crystal	symmetry	system	lab value	functional	remark	highest zone-center phonon frequency [cm⁻¹]
Ga2AsBi	P-4m2	under biaxial strain of -2.25% in the (110) plane, other dimensions fixed	-	SevenNet-0 (machine-learned potential)	without LO-TO splitting	202
Sc2TiAlO6	P4/mmm	-	-	SevenNet-l3i5 (machine-learned potential)	without LO-TO splitting	833
rock-salt TmAs	-	-	-	DFT (PBEsol)	without LO-TO splitting	171
CaMgFeH6	F-43m	(110) biaxial strain, ε = -0.75%	-	DFT (PBEsol)	without LO-TO splitting	1817
Pb4S3Se	Cmmm	(001) biaxial strain, ε = -3%	-	PET-OMat-S (machine-learned potential)	without LO-TO splitting	226
ZrSnS4	-	2D sheet, in-plane uniaxial ε = +0.75%, ⊥ shortest lattice translation	-	DFT (PBEsol)	without LO-TO splitting	345
InGaS2	P6_3mc	-	-	DFT-LDA	without LO-TO splitting	335
SnGeSi14	P-42m	-	-	DFT (PBE)	without LO-TO splitting	483
RhAl2	Fm-3m	-	-	r2SCAN meta-GGA	without LO-TO splitting	308
SrNb3C6	R3m	-	-	MACE-MPA-0 (machine-learned potential)	without LO-TO splitting	1115
In2GaAlS6	Cm	-	-	MACE-MPA-0 (machine-learned potential)	without LO-TO splitting	357
rock-salt BaS	-	-	highest zone-centre phonon = 150 cm⁻¹ (infrared reflection TO mode)	AM05	without LO-TO splitting	151
CsCNS	Pnma	+1.2% shear strain between [010] and [001]	-	DFT (PBEsol)	without LO-TO splitting	2068
Al2NP	R3m	+1% uniaxial strain along [11-20]	-	PBE+D3(BJ)	without LO-TO splitting	646
FePI	Pmn2_1	-	-	revPBE	without LO-TO splitting	387
InGaAl2O6	Cm	(010) biaxial strain, ε = -3%	-	DFT (PBEsol)	without LO-TO splitting	820